First-principles data

WC gives monoclinic Au₄V (C2/m, #12) an electronic density of states near the Fermi level (within about 0.4 eV) of 0.756 states/eV per atom and a maximum spin magnetic moment on a single atom of 1.963 μ_B. Measurements on Au4V (I4/m) find an ordered moment of 1 μB (for V, pulsed-field magnetization).
PBEsol+SOC predicts that rhombohedral Fe₂Sb₃ (R-3c, #167) has a magnetic moment per atom of 0.2 μB/atom.
LAK gives Pb2ScBiO6 (Fm-3m) (remark: doubtful) a hole effective mass (harmonic mean over directions) of 1.642 m₀.
HSE gives rhombohedral In₄AgI₅ (R-3m, #166) a me* of 0.40 m₀.